Simulation summary

## Ge3Si (#187)
GFN1-xTB (tight binding) results
average volume per atom: 24 Å^3/atom

## beta-tungsten diphosphide, biaxially strained by +1% in the (100) plane
CHGNet 0.3.0 (machine-learned potential) results
average volume per atom: 15 Å^3/atom
measured: unstrained WP2 (Cmc21): volume = 14.64 Å³/atom (diffraction)

## CuInGeS4 (#82), biaxially strained by -2.4% in the (001) plane
DFT-PBE results
average volume per atom: 23 Å^3/atom

## gallium phosphide (GaP) (#166)
MACE-MPA-0+D3(BJ) (machine-learned potential) results
average volume per atom: 20 Å^3/atom
measured: GaP (F-43m): volume = 20.24 Å³/atom (diffraction)

## In2GaAlN4 (#8), +1.5% axial strain in the [100] direction
AM05 results
average volume per atom: 13 Å^3/atom

## Ag2LiScCl6 (#225), under an applied pressure of 6 GPa
DFT-PBE results
average volume per atom: 21 Å^3/atom

## cubic cesium lead bromide (#221), biaxially strained by +1.5% in the (001) plane
AM05 results
average volume per atom: 43 Å^3/atom
measured: unstrained CsPbBr3 (Pm-3m): volume = 40.45 Å³/atom (diffraction)

## Hf5As5O2 (#12)
AM05 results
average volume per atom: 17 Å^3/atom

## InB3N2As2 (R3m), at 12 GPa
GFN1-xTB (tight binding) results
average volume per atom: 11 Å^3/atom

## Al2Rh (P4/mmm)
DFT-PBEsol results
average volume per atom: 17 Å^3/atom

## L10 NiCu, -1% axial strain in the [110] direction
MEAM (force field) results
average volume per atom: 11 Å^3/atom

## Ge2Sb2S5 (#8)
DFT (LDA) results
average volume per atom: 22 Å^3/atom